With r2SCAN+U, we obtain for Ca$_{2}$CoFeO$_{6}$ (No. 14) a cell volume per atom of 10.6 Å³ per atom.

With DFT-r2SCAN, we obtain for KRh$_{2}$Ge$_{2}$ (No. 139) a cell volume per atom of 20.2 Å³ per atom.

With DFT-r2SCAN, we obtain for Li$_{7}$Pd$_{6}$Pb$_{5}$ (No. 189) a cell volume per atom of 18.1 Å³ per atom.

Calculations on orthorhombic Cs2AgNbSe4 (Fddd) with DFT-PBE yield a cell volume per atom of 37.5 Å³ per atom. When it is measured, the volume is 34.89 Å³/atom (diffraction).